Relaxed structures from a DFT study of Pd on Sb's site in Sb2Se3 (Pnma)

They can include metastable forms and reference structures, such as a clean host or a free molecule. Learned potentials proposed many of the starting structures, and made any amorphous part.

A periodic cell (PdSb23Se36, charge -1), relaxed in r2SCAN+rVV10 with forces of up to 0.13 eV/Å left:
60
Lattice="0 0 -11.609 0 -11.9659 0 -12.0115 0 0" pbc="T T T"
Sb -4.268 -8.953 -11.164
Sb -4.303 -4.967 -11.175
Sb -4.275 -0.976 -11.16
Se -10.427 -8.674 -11.029
Se -10.482 -1.331 -11.033
Se -10.56 -5.016 -10.927
Pd -10.94 -10.984 -10.406
Se -6.66 -8.969 -10.112
Se -6.67 -4.984 -10.077
Se -6.663 -0.994 -10.111
Sb -11.831 -3.058 -9.662
Sb -11.799 -6.975 -9.639
Se -3.472 -10.96 -9.358
Se -3.503 -6.981 -9.349
Se -3.502 -2.966 -9.349
Se -9.55 -10.975 -8.331
Se -9.613 -3.049 -8.085
Se -9.604 -6.952 -8.033
Sb -5.659 -10.933 -7.804
Sb -5.662 -6.941 -7.752
Sb -5.656 -2.962 -7.742
Se -0.737 -9.028 -7.284
Se -0.735 -0.957 -7.275
Se -0.737 -4.98 -7.147
Sb -10.302 -0.956 -6.485
Sb -10.324 -9.051 -6.424
Se -4.492 -8.947 -6.403
Se -4.472 -4.949 -6.4
Se -4.491 -0.945 -6.398
Sb -10.315 -5.006 -6.192
Sb -1.727 -7.049 -5.362
Sb -1.725 -2.906 -5.35
Se -7.589 -11.007 -5.178
Sb -1.748 -10.959 -5.203
Se -7.575 -7.017 -5.169
Se -7.575 -3.018 -5.168
Se -11.339 -7.023 -4.345
Se -11.362 -2.962 -4.306
Se -11.355 -10.97 -4.244
Sb -6.393 -9.018 -3.837
Sb -6.424 -5.013 -3.779
Sb -6.389 -1.018 -3.829
Se -2.521 -4.989 -3.552
Se -2.47 -9.021 -3.384
Se -2.467 -0.922 -3.362
Se -8.559 -8.971 -2.235
Se -8.607 -4.99 -2.235
Se -8.559 -1.009 -2.228
Sb -0.409 -4.974 -2.001
Sb -0.162 -1.062 -1.984
Sb -0.188 -8.874 -1.949
Se -5.405 -10.965 -1.497
Se -5.372 -6.97 -1.486
Se -5.384 -3 -1.492
Se -1.567 -6.959 -0.595
Se -1.551 -2.989 -0.62
Sb -7.794 -10.976 -0.426
Sb -7.774 -6.996 -0.422
Sb -7.779 -2.997 -0.417
Se -0.882 -10.963 -0.333

A periodic cell (PdSb23Se36, charge +1), relaxed in r2SCAN+rVV10 with forces of up to 0.11 eV/Å left:
60
Lattice="0 0 -11.609 0 -11.9659 0 -12.0115 0 0" pbc="T T T"
Sb -4.253 -8.976 -11.168
Sb -4.284 -5.007 -11.166
Sb -4.141 -1.017 -11.192
Se -10.509 -8.701 -11.041
Se -10.604 -4.996 -10.798
Se -10.528 -1.272 -10.732
Pd -11.339 -10.954 -10.63
Se -6.625 -9 -10.098
Se -6.644 -5.002 -10.058
Se -6.507 -1.002 -10.147
Sb -11.831 -7.024 -9.582
Se -3.415 -10.975 -9.372
Se -3.471 -6.989 -9.339
Sb -11.972 -3.111 -9.338
Se -3.44 -3.004 -9.337
Se -9.513 -11.747 -9.196
Se -9.62 -6.986 -7.989
Se -9.603 -3.083 -8.013
Sb -5.581 -10.972 -7.819
Sb -5.63 -6.956 -7.778
Sb -5.608 -2.978 -7.763
Se -0.756 -0.901 -7.362
Se -0.719 -8.995 -7.187
Se -0.694 -4.995 -7.132
Se -4.474 -8.97 -6.404
Se -4.468 -4.974 -6.378
Sb -10.418 -1.034 -6.356
Se -4.471 -0.975 -6.375
Sb -10.238 -4.974 -6.219
Sb -10.422 -8.784 -6.062
Sb -1.758 -2.899 -5.38
Sb -1.823 -10.824 -5.281
Sb -1.826 -6.94 -5.262
Se -7.629 -11.017 -5.208
Se -7.573 -7.029 -5.186
Se -7.574 -3.054 -5.198
Se -11.302 -2.801 -4.409
Se -11.336 -6.983 -4.316
Se -11.435 -10.934 -4.227
Sb -6.411 -9.045 -3.859
Sb -6.447 -1.028 -3.864
Sb -6.41 -5.031 -3.799
Se -2.324 -4.88 -3.502
Se -2.529 -0.979 -3.453
Se -2.534 -8.928 -3.426
Se -8.539 -9.006 -2.228
Se -8.573 -4.998 -2.209
Se -8.569 -1.019 -2.206
Sb -0.265 -0.84 -2.201
Sb -0.253 -8.792 -1.918
Sb -0.233 -4.878 -1.689
Se -5.288 -10.988 -1.529
Se -5.363 -6.981 -1.492
Se -5.345 -3.024 -1.516
Se -1.603 -6.855 -0.595
Se -1.242 -10.851 -0.522
Se -1.358 -2.842 -0.507
Sb -7.652 -11.002 -0.419
Sb -7.751 -7.03 -0.439
Sb -7.706 -3.013 -0.441

A periodic cell (PdSb23Se36, charge -3), relaxed in r2SCAN+rVV10:
60
Lattice="0 0 -11.609 0 -11.9659 0 -12.0115 0 0" pbc="T T T"
Sb -4.318 -9.034 -11.299
Se -10.419 -1.425 -11.255
Sb -4.321 -0.924 -11.289
Se -10.37 -8.61 -11.226
Sb -4.276 -4.974 -11.11
Se -10.582 -5.026 -10.888
Pd -10.264 -11.008 -10.698
Se -6.687 -8.963 -10.141
Se -6.657 -4.979 -10.052
Se -6.691 -1.002 -10.147
Sb -11.719 -7.047 -9.618
Sb -11.74 -3 -9.629
Se -3.539 -10.96 -9.41
Se -3.479 -2.97 -9.355
Se -3.486 -6.972 -9.349
Se -9.677 -10.977 -8.152
Se -9.569 -7.002 -8
Se -9.578 -2.991 -8.037
Sb -5.701 -10.925 -7.834
Sb -5.642 -6.93 -7.814
Sb -5.636 -2.958 -7.807
Se -0.723 -9.004 -7.215
Se -0.699 -4.98 -7.213
Se -0.725 -0.969 -7.213
Se -4.497 -8.96 -6.446
Se -4.508 -4.938 -6.396
Se -4.498 -0.919 -6.44
Sb -10.295 -9.102 -6.314
Sb -10.294 -0.919 -6.344
Sb -10.35 -5.016 -6.158
Sb -1.76 -7.041 -5.361
Sb -1.774 -10.963 -5.288
Sb -1.761 -2.899 -5.324
Se -7.554 -7.044 -5.152
Se -7.553 -2.992 -5.165
Se -7.546 -11 -5.147
Se -11.415 -6.978 -4.262
Se -11.399 -10.969 -4.249
Se -11.421 -3.007 -4.223
Sb -6.349 -9.017 -3.778
Sb -6.437 -5.016 -3.781
Sb -6.343 -1.023 -3.803
Se -2.546 -8.979 -3.488
Se -2.579 -4.976 -3.52
Se -2.537 -0.967 -3.467
Se -8.55 -8.973 -2.254
Se -8.647 -4.986 -2.272
Se -8.544 -1.007 -2.255
Sb -0.433 -4.963 -2.022
Sb -0.354 -8.949 -1.881
Sb -0.306 -0.961 -1.89
Se -5.219 -10.96 -1.537
Se -5.365 -6.958 -1.535
Se -5.369 -3.01 -1.538
Se -1.603 -6.968 -0.574
Se -1.583 -2.956 -0.597
Sb -7.799 -7.027 -0.46
Sb -7.8 -2.975 -0.466
Sb -7.96 -10.989 -0.35
Se -1.315 -10.947 -0.378

A periodic cell (PdSb23Se36, charge -2, atomic moments summing to 0.7 μB), relaxed in r2SCAN+rVV10 with forces of up to 0.13 eV/Å left:
60
Lattice="0 0 -11.609 0 -11.9659 0 -12.0115 0 0" pbc="T T T"
Sb -4.311 -8.983 -11.207
Se -10.368 -8.589 -11.16
Sb -4.317 -4.968 -11.164
Se -10.434 -1.418 -11.163
Sb -4.322 -0.948 -11.211
Se -10.593 -5.024 -10.908
Pd -10.622 -10.982 -10.62
Se -6.698 -8.962 -10.119
Se -6.679 -4.979 -10.053
Se -6.705 -0.996 -10.123
Sb -11.782 -7.021 -9.656
Sb -11.811 -3.021 -9.669
Se -3.519 -10.959 -9.384
Se -3.516 -6.981 -9.351
Se -3.515 -2.958 -9.357
Se -9.564 -10.98 -8.277
Se -9.605 -3.02 -8.088
Se -9.598 -6.983 -8.042
Sb -5.696 -10.926 -7.791
Sb -5.664 -6.928 -7.766
Sb -5.658 -2.959 -7.764
Se -0.725 -9.04 -7.273
Se -0.723 -0.953 -7.261
Se -0.722 -4.983 -7.199
Sb -10.282 -0.945 -6.456
Sb -10.296 -9.077 -6.417
Se -4.498 -8.949 -6.413
Se -4.492 -4.938 -6.396
Se -4.5 -0.932 -6.407
Sb -10.332 -5.012 -6.193
Sb -1.73 -7.051 -5.376
Sb -1.731 -2.91 -5.351
Sb -1.74 -10.965 -5.251
Se -7.571 -10.999 -5.155
Se -7.577 -3 -5.155
Se -7.573 -7.029 -5.15
Se -11.358 -7.006 -4.338
Se -11.376 -2.992 -4.3
Se -11.368 -10.972 -4.23
Sb -6.378 -9.011 -3.799
Sb -6.446 -5.01 -3.752
Sb -6.373 -1.02 -3.813
Se -2.535 -4.993 -3.56
Se -2.505 -9.009 -3.436
Se -2.495 -0.945 -3.416
Se -8.651 -4.984 -2.25
Se -8.562 -8.97 -2.234
Se -8.562 -0.997 -2.23
Sb -0.247 -8.903 -1.962
Sb -0.427 -4.984 -1.986
Sb -0.209 -1.042 -1.984
Se -5.415 -10.957 -1.464
Se -5.374 -6.953 -1.509
Se -5.389 -3.007 -1.514
Se -1.597 -6.969 -0.592
Se -1.576 -2.986 -0.62
Sb -7.93 -10.97 -0.354
Sb -7.804 -6.994 -0.43
Sb -7.814 -2.977 -0.429
Se -0.899 -10.966 -0.337

A periodic cell (PdSb23Se36, atomic moments summing to 0.7 μB), relaxed in r2SCAN+rVV10:
60
Lattice="0 0 -11.609 0 -11.9659 0 -12.0115 0 0" pbc="T T T"
Sb -4.295 -8.957 -11.175
Sb -4.312 -4.966 -11.186
Sb -4.281 -0.983 -11.18
Se -10.465 -8.96 -10.957
Se -10.476 -5.157 -11.034
Se -10.396 -1.202 -11.033
Se -6.673 -8.968 -10.125
Se -6.685 -5.006 -10.133
Se -6.67 -1.011 -10.137
Pd -11.405 -10.992 -9.872
Sb -11.724 -3.016 -9.683
Sb -11.714 -7.018 -9.627
Se -3.513 -10.954 -9.375
Se -3.48 -6.985 -9.371
Se -3.497 -2.998 -9.388
Se -9.556 -10.82 -8.251
Se -9.518 -3.093 -8.123
Se -0.484 -0.609 -8.13
Se -9.592 -6.949 -8.002
Sb -5.668 -10.943 -7.799
Sb -5.633 -6.955 -7.776
Sb -5.648 -2.967 -7.752
Se -0.736 -8.975 -7.189
Se -0.754 -4.946 -7.123
Sb -10.306 -0.88 -6.656
Se -4.482 -8.958 -6.414
Se -4.461 -4.953 -6.411
Se -4.458 -0.959 -6.446
Sb -10.337 -8.976 -6.218
Sb -10.327 -4.955 -6.199
Sb -1.691 -7.058 -5.381
Se -7.609 -11.034 -5.229
Se -7.569 -7.006 -5.199
Se -7.565 -3.018 -5.212
Sb -1.795 -10.971 -5.121
Sb -1.803 -3.019 -5.083
Se -11.342 -11.053 -4.356
Se -11.342 -7.005 -4.269
Se -11.378 -2.902 -4.257
Sb -6.431 -9.011 -3.851
Sb -6.401 -1.025 -3.869
Sb -6.399 -5.008 -3.816
Se -2.513 -4.953 -3.455
Se -2.464 -9.086 -3.401
Se -2.517 -0.906 -3.253
Se -8.598 -8.996 -2.275
Se -8.59 -4.983 -2.275
Se -8.553 -1.009 -2.266
Sb -0.252 -4.983 -1.92
Sb -0.19 -1.028 -1.874
Sb -0.172 -8.988 -1.8
Se -5.396 -7 -1.561
Se -5.402 -10.972 -1.516
Se -5.388 -3.003 -1.511
Se -1.538 -6.994 -0.671
Se -1.479 -2.981 -0.582
Sb -7.765 -10.974 -0.451
Sb -7.785 -6.972 -0.481
Sb -7.79 -2.977 -0.446
Se -1.137 -10.974 -0.172

A periodic cell (PdSb23Se36, charge -1), relaxed in r2SCAN+rVV10:
60
Lattice="0 0 -11.609 0 -11.9659 0 -12.0115 0 0" pbc="T T T"
Sb -4.314 -9.054 -11.484
Sb -4.303 -0.893 -11.457
Sb -4.286 -4.958 -11.065
Se -10.44 -8.993 -10.931
Se -10.521 -5.032 -10.932
Se -10.471 -1.086 -10.919
Se -6.754 -9.204 -10.464
Se -6.742 -0.731 -10.453
Se -6.677 -4.997 -10.047
Sb -11.629 -11.006 -9.61
Sb -11.708 -7.033 -9.614
Sb -11.741 -3.029 -9.607
Se -3.498 -10.949 -9.521
Se -3.527 -7.027 -9.403
Se -3.582 -2.915 -9.383
Se -9.464 -10.986 -8.026
Se -9.527 -7.006 -8.038
Se -9.55 -3.012 -8.046
Sb -5.557 -10.941 -7.824
Sb -5.625 -6.986 -7.822
Sb -5.686 -2.952 -7.76
Se -0.641 -8.992 -7.251
Se -0.629 -4.997 -7.268
Se -0.644 -0.989 -7.265
Se -4.422 -8.965 -6.437
Se -4.576 -4.96 -6.434
Se -4.44 -0.955 -6.439
Sb -10.25 -8.994 -6.228
Sb -10.251 -5.013 -6.227
Sb -10.255 -1.028 -6.24
Sb -1.727 -2.98 -5.356
Sb -1.729 -10.953 -5.322
Sb -1.731 -6.972 -5.345
Se -7.519 -10.983 -5.134
Se -7.612 -7.073 -5.095
Se -7.623 -2.904 -5.108
Se -11.36 -10.974 -4.264
Se -11.36 -6.976 -4.305
Se -11.355 -3.011 -4.313
Sb -6.562 -4.999 -3.781
Sb -6.381 -9.049 -3.678
Sb -6.392 -0.945 -3.685
Se -2.444 -8.938 -3.528
Se -2.523 -4.976 -3.542
Se -2.441 -1.023 -3.533
Se -8.675 -4.955 -2.224
Se -8.472 -9.232 -2.024
Sb -0.266 -8.924 -1.971
Sb -0.362 -4.961 -1.96
Sb -0.27 -0.995 -1.969
Se -8.479 -0.74 -2.005
Se -4.823 -10.952 -1.839
Se -5.437 -6.933 -1.536
Se -5.425 -3.021 -1.51
Se -1.372 -10.939 -0.582
Se -1.54 -6.955 -0.619
Se -1.549 -2.952 -0.618
Pd -7.604 -10.965 -0.435
Sb -7.799 -7.063 -0.42
Sb -7.788 -2.89 -0.404

A periodic cell (PdSb23Se36, charge -1, atomic moments summing to 1.5 μB), relaxed in r2SCAN+rVV10 with forces of up to 0.11 eV/Å left:
60
Lattice="0 0 -11.609 0 -11.9659 0 -12.0115 0 0" pbc="T T T"
Sb -4.257 -8.992 -11.334
Sb -4.258 -0.936 -11.326
Sb -4.28 -4.957 -11.1
Se -10.438 -9.018 -10.952
Se -10.498 -5.036 -10.955
Se -10.465 -1.07 -10.942
Se -6.674 -9.105 -10.318
Se -6.674 -0.829 -10.321
Se -6.641 -4.978 -10.038
Sb -11.648 -11.014 -9.62
Sb -11.69 -7.038 -9.635
Sb -11.711 -3.039 -9.623
Se -3.473 -10.952 -9.452
Se -3.48 -6.998 -9.38
Se -3.505 -2.937 -9.368
Se -9.501 -10.992 -8.025
Se -9.519 -7 -8.048
Se -9.531 -3.024 -8.048
Sb -5.585 -10.932 -7.815
Sb -5.632 -6.971 -7.839
Sb -5.664 -2.939 -7.818
Se -0.649 -8.996 -7.268
Se -0.667 -5 -7.264
Se -0.653 -0.995 -7.273
Se -4.442 -8.949 -6.436
Se -4.556 -4.944 -6.446
Se -4.454 -0.953 -6.44
Sb -10.266 -8.993 -6.233
Sb -10.28 -5.022 -6.243
Sb -10.27 -1.047 -6.236
Sb -1.762 -6.983 -5.353
Sb -1.747 -10.96 -5.339
Sb -1.764 -2.976 -5.349
Se -7.549 -10.978 -5.162
Se -7.585 -7.036 -5.16
Se -7.599 -2.947 -5.152
Se -11.365 -10.981 -4.293
Se -11.384 -6.983 -4.308
Se -11.383 -3.011 -4.316
Sb -6.409 -9.001 -3.764
Sb -6.494 -4.997 -3.79
Sb -6.417 -0.99 -3.76
Se -2.486 -8.968 -3.525
Se -2.523 -4.983 -3.545
Se -2.484 -0.996 -3.526
Se -8.616 -4.974 -2.239
Se -8.475 -9.116 -2.096
Se -8.477 -0.835 -2.075
Sb -0.281 -8.942 -2.004
Sb -0.345 -4.963 -1.974
Sb -0.285 -0.986 -1.988
Se -5.197 -10.952 -1.569
Se -5.396 -6.943 -1.519
Se -5.401 -3.001 -1.51
Se -1.439 -10.94 -0.625
Se -1.514 -6.962 -0.631
Se -1.523 -2.958 -0.626
Pd -7.526 -10.948 -0.449
Sb -7.77 -7.059 -0.441
Sb -7.772 -2.892 -0.424

A periodic cell (PdSb23Se36, charge +1), relaxed in r2SCAN+rVV10:
60
Lattice="0 0 -11.609 0 -11.9659 0 -12.0115 0 0" pbc="T T T"
Sb -4.174 -8.977 -11.274
Sb -4.305 -4.965 -11.165
Sb -4.185 -0.971 -11.238
Se -10.424 -9.024 -10.958
Se -10.482 -5.029 -10.976
Se -10.453 -1.04 -10.955
Se -6.692 -9.188 -10.417
Se -6.69 -0.761 -10.384
Se -6.673 -5.004 -10.083
Sb -11.644 -11.001 -9.604
Sb -11.646 -7.032 -9.641
Sb -11.673 -3.02 -9.633
Se -3.472 -10.954 -9.399
Se -3.549 -7.042 -9.378
Se -3.592 -2.935 -9.351
Se -9.488 -10.982 -8.023
Se -9.502 -6.988 -8.033
Se -9.523 -3.017 -8.037
Sb -5.63 -10.946 -7.76
Sb -5.693 -6.993 -7.802
Sb -5.738 -2.968 -7.746
Se -0.641 -8.97 -7.272
Se -0.662 -4.984 -7.262
Se -0.645 -1.004 -7.277
Se -4.57 -4.975 -6.481
Se -4.451 -8.943 -6.426
Se -4.464 -0.979 -6.445
Sb -10.269 -8.991 -6.231
Sb -10.281 -5.005 -6.236
Sb -10.271 -1.019 -6.233
Sb -1.712 -10.957 -5.36
Sb -1.749 -6.964 -5.344
Sb -1.743 -2.979 -5.334
Se -7.482 -10.994 -5.164
Se -7.594 -7.072 -5.05
Se -7.602 -2.931 -5.081
Se -11.353 -10.974 -4.296
Se -11.387 -6.972 -4.29
Se -11.375 -3.003 -4.294
Sb -6.27 -9.02 -3.811
Sb -6.284 -0.995 -3.814
Sb -6.456 -5.001 -3.738
Se -2.477 -8.978 -3.529
Se -2.546 -4.973 -3.539
Se -2.489 -0.965 -3.525
Se -8.602 -4.963 -2.219
Se -8.334 -9.259 -2.048
Sb -0.307 -8.937 -1.985
Sb -0.373 -4.958 -1.976
Sb -0.321 -0.972 -1.96
Se -8.354 -0.744 -2.036
Se -5.262 -10.982 -1.531
Se -5.368 -6.949 -1.503
Se -5.372 -3.015 -1.471
Se -1.471 -10.921 -0.6
Se -1.526 -6.962 -0.61
Se -1.543 -2.941 -0.608
Pd -7.442 -10.973 -0.447
Sb -7.752 -7.043 -0.42
Sb -7.76 -2.936 -0.404

A periodic cell (PdSb23Se36, charge -3), relaxed in r2SCAN+rVV10 with forces of up to 0.15 eV/Å left:
60
Lattice="0 0 -11.609 0 -11.9659 0 -12.0115 0 0" pbc="T T T"
Sb -4.274 -0.906 -11.25
Sb -4.287 -8.961 -11.219
Sb -4.217 -4.921 -10.974
Se -10.485 -9.019 -10.921
Se -10.518 -5.042 -10.926
Se -10.51 -1.081 -10.91
Se -6.6 -0.88 -10.134
Se -6.57 -8.951 -10.005
Se -6.607 -4.935 -9.985
Sb -11.715 -11.021 -9.623
Sb -11.732 -7.042 -9.613
Sb -11.757 -3.047 -9.593
Se -3.373 -10.952 -9.371
Se -3.358 -6.857 -9.262
Se -3.396 -2.976 -9.259
Se -9.556 -3.024 -8.054
Se -9.533 -10.996 -8.047
Se -9.542 -7.008 -8.047
Sb -5.533 -10.924 -7.828
Sb -5.599 -6.988 -7.839
Sb -5.605 -2.917 -7.751
Se -0.654 -8.998 -7.256
Se -0.66 -1.004 -7.267
Se -0.628 -5.005 -7.249
Se -4.44 -8.95 -6.395
Se -4.449 -0.933 -6.355
Se -4.501 -4.91 -6.318
Sb -10.256 -9.015 -6.235
Sb -10.203 -5.026 -6.207
Sb -10.271 -1.042 -6.239
Sb -1.748 -6.973 -5.366
Sb -1.767 -3.021 -5.371
Sb -1.777 -10.966 -5.323
Se -7.607 -6.952 -5.263
Se -7.611 -10.964 -5.238
Se -7.628 -3.038 -5.242
Se -11.376 -10.987 -4.289
Se -11.365 -7.001 -4.305
Se -11.377 -3.003 -4.306
Sb -6.486 -4.994 -3.92
Sb -6.598 -9.079 -3.62
Sb -6.592 -0.896 -3.596
Se -2.478 -8.954 -3.533
Se -2.481 -4.992 -3.531
Se -2.483 -1.02 -3.534
Se -8.571 -4.958 -2.157
Se -8.788 -1.045 -2.151
Se -8.753 -8.881 -2.138
Sb -0.277 -8.934 -1.984
Sb -0.3 -4.966 -1.97
Sb -0.285 -1.01 -2.006
Pd -7.255 -10.992 -1.762
Se -4.847 -10.888 -1.494
Se -5.395 -6.997 -1.468
Se -5.405 -2.901 -1.472
Se -1.411 -10.952 -0.616
Se -1.525 -6.947 -0.641
Se -1.532 -2.984 -0.643
Sb -7.77 -6.986 -0.432
Sb -7.743 -2.838 -0.348

A periodic cell (PdSb23Se36, charge -2, atomic moments summing to 0.8 μB), relaxed in r2SCAN+rVV10 with forces of up to 0.11 eV/Å left:
60
Lattice="0 0 -11.609 0 -11.9659 0 -12.0115 0 0" pbc="T T T"
Sb -4.299 -8.951 -11.163
Sb -4.281 -0.927 -11.183
Sb -4.25 -4.92 -11.034
Se -10.462 -9.019 -10.933
Se -10.504 -5.045 -10.939
Se -10.491 -1.087 -10.917
Se -6.629 -0.877 -10.123
Se -6.62 -8.961 -10.034
Se -6.65 -4.944 -10.046
Sb -11.694 -11.022 -9.635
Sb -11.706 -7.047 -9.623
Sb -11.738 -3.051 -9.609
Se -3.405 -10.942 -9.358
Se -3.407 -6.874 -9.29
Se -3.445 -2.992 -9.275
Se -9.527 -10.998 -8.043
Se -9.535 -7.007 -8.039
Se -9.554 -3.027 -8.047
Sb -5.579 -10.92 -7.809
Sb -5.629 -6.976 -7.824
Sb -5.658 -2.918 -7.759
Se -0.663 -8.996 -7.261
Se -0.669 -1.007 -7.273
Se -0.643 -5.006 -7.25
Se -4.458 -8.934 -6.405
Se -4.478 -0.943 -6.379
Se -4.52 -4.911 -6.347
Sb -10.274 -9.021 -6.241
Sb -10.239 -5.025 -6.21
Sb -10.286 -1.043 -6.244
Sb -1.752 -6.976 -5.353
Sb -1.763 -3.021 -5.366
Se -7.606 -10.959 -5.253
Sb -1.775 -10.968 -5.324
Se -7.596 -6.953 -5.226
Se -7.621 -3.006 -5.201
Se -11.385 -10.987 -4.289
Se -11.373 -6.997 -4.298
Se -11.378 -3.009 -4.302
Sb -6.464 -4.983 -3.885
Sb -6.552 -9.05 -3.69
Sb -6.567 -0.897 -3.661
Se -2.48 -8.959 -3.527
Se -2.498 -4.992 -3.529
Se -2.482 -1.021 -3.536
Se -8.685 -9.003 -2.153
Se -8.563 -4.956 -2.166
Se -8.715 -0.908 -2.136
Sb -0.283 -8.939 -1.98
Sb -0.322 -4.973 -1.967
Sb -0.293 -1.007 -1.998
Pd -7.143 -10.952 -1.63
Se -4.756 -10.914 -1.502
Se -5.389 -7.005 -1.477
Se -5.39 -2.894 -1.475
Se -1.392 -10.954 -0.597
Se -1.53 -6.959 -0.63
Se -1.536 -2.976 -0.633
Sb -7.752 -7.003 -0.414
Sb -7.732 -2.839 -0.363

A periodic cell (PdSb23Se36, atomic moments summing to 0.7 μB), relaxed in r2SCAN+rVV10 with forces of up to 0.10 eV/Å left:
60
Lattice="0 0 -11.609 0 -11.9659 0 -12.0115 0 0" pbc="T T T"
Sb -4.217 -8.992 -11.355
Sb -4.22 -0.932 -11.335
Sb -4.303 -4.952 -11.133
Se -10.504 -5.038 -10.957
Se -10.44 -9.015 -10.948
Se -10.468 -1.073 -10.939
Se -6.707 -9.18 -10.442
Se -6.702 -0.741 -10.425
Se -6.679 -4.989 -10.076
Sb -11.64 -11.013 -9.602
Sb -11.686 -7.042 -9.636
Sb -11.713 -3.032 -9.626
Se -3.478 -10.941 -9.455
Se -3.545 -7.021 -9.398
Se -3.588 -2.919 -9.379
Se -9.485 -10.993 -8.025
Se -9.529 -7.002 -8.035
Se -9.546 -3.029 -8.038
Sb -5.602 -10.929 -7.801
Sb -5.668 -6.972 -7.819
Sb -5.718 -2.948 -7.772
Se -0.653 -8.996 -7.261
Se -0.67 -5.001 -7.251
Se -0.657 -0.999 -7.272
Se -4.576 -4.949 -6.471
Se -4.46 -0.955 -6.456
Se -4.444 -8.94 -6.444
Sb -10.273 -9.004 -6.231
Sb -10.286 -5.024 -6.231
Sb -10.277 -1.042 -6.236
Sb -1.734 -10.964 -5.339
Sb -1.758 -6.98 -5.341
Sb -1.754 -2.986 -5.345
Se -7.505 -10.979 -5.171
Se -7.608 -7.057 -5.086
Se -7.614 -2.91 -5.108
Se -11.369 -10.983 -4.281
Se -11.39 -6.986 -4.295
Se -11.384 -3.012 -4.303
Sb -6.33 -9.013 -3.777
Sb -6.502 -4.989 -3.756
Sb -6.339 -0.972 -3.782
Se -2.478 -8.974 -3.52
Se -2.537 -4.983 -3.541
Se -2.479 -0.996 -3.52
Se -8.635 -4.948 -2.231
Se -8.401 -9.233 -2.06
Sb -0.298 -8.943 -1.979
Sb -0.366 -4.967 -1.965
Sb -0.304 -0.987 -1.966
Se -8.412 -0.731 -2.045
Se -5.097 -10.955 -1.636
Se -5.396 -6.932 -1.53
Se -5.391 -3.006 -1.507
Se -1.445 -10.939 -0.597
Se -1.538 -6.965 -0.618
Se -1.546 -2.956 -0.613
Pd -7.452 -10.958 -0.486
Sb -7.769 -7.055 -0.435
Sb -7.767 -2.892 -0.422

A periodic cell (PdSb23Se36, charge -2, atomic moments summing to 0.7 μB), relaxed in r2SCAN+rVV10 with forces of up to 0.11 eV/Å left:
60
Lattice="0 0 -11.609 0 -11.9659 0 -12.0115 0 0" pbc="T T T"
Sb -4.255 -0.872 -11.363
Sb -4.221 -8.931 -11.244
Sb -4.259 -4.869 -11.034
Se -10.417 -9.054 -10.948
Se -10.491 -5.054 -10.928
Se -10.512 -1.115 -10.889
Se -6.73 -0.728 -10.564
Se -6.526 -8.93 -10.026
Se -6.652 -4.946 -10.035
Sb -11.675 -11.038 -9.612
Sb -11.667 -7.084 -9.639
Sb -11.769 -3.077 -9.603
Se -3.419 -11.018 -9.43
Se -3.369 -6.812 -9.295
Se -3.552 -2.857 -9.337
Se -9.509 -11.018 -8.03
Se -9.517 -7.029 -8.027
Se -9.577 -3.049 -8.033
Sb -5.618 -6.995 -7.947
Sb -5.559 -11 -7.846
Sb -5.67 -2.908 -7.668
Se -0.662 -1.025 -7.27
Se -0.659 -9.017 -7.246
Se -0.651 -5.034 -7.234
Se -4.455 -8.991 -6.498
Se -4.522 -4.865 -6.376
Se -4.474 -0.934 -6.315
Sb -10.257 -9.038 -6.226
Sb -10.253 -5.026 -6.202
Sb -10.285 -1.068 -6.229
Sb -1.752 -7.015 -5.357
Sb -1.783 -3.045 -5.363
Sb -1.77 -10.997 -5.329
Se -7.593 -10.94 -5.2
Se -7.592 -7.038 -5.206
Se -7.594 -3.01 -5.163
Se -11.386 -11.018 -4.274
Se -11.381 -7.017 -4.295
Se -11.392 -3.026 -4.302
Sb -6.413 -8.975 -3.849
Sb -6.464 -4.983 -3.842
Se -2.458 -8.989 -3.527
Se -2.502 -5.016 -3.529
Se -2.517 -1.037 -3.522
Sb -6.683 -0.851 -3.488
Se -8.586 -5.076 -2.213
Se -8.412 -9.219 -2.129
Se -8.912 -1.093 -2.142
Sb -0.259 -8.966 -1.986
Sb -0.322 -4.995 -1.968
Sb -0.33 -1.031 -2.008
Se -5.452 -3.003 -1.569
Se -4.932 -10.766 -1.53
Se -5.337 -6.978 -1.469
Pd -7.318 -11.341 -1.161
Se -1.411 -10.959 -0.606
Se -1.503 -6.987 -0.625
Se -1.545 -3.015 -0.622
Sb -7.716 -7.158 -0.453
Sb -7.794 -3.008 -0.408
